Computed values

Calculations on Tl2SnCl4F2 (C2/m) with HSE06+D3 yield a volume of 27.2 Å³ per atom.
Calculations on A15 V3Ge (Pm-3n) with r2SCAN+rVV10 yield a volume of 13.2 Å³ per atom. When it is measured, the volume is 13.55 Å³/atom (diffraction).
Calculations on Ni<sub>7</sub>B<sub>3</sub> (P6<sub>3</sub>mc) with r2SCAN yield a volume of 8.9 Å³ per atom.
Calculations on ZrMoSi (Pnma) with r2SCAN yield a volume of 16.9 Å³ per atom.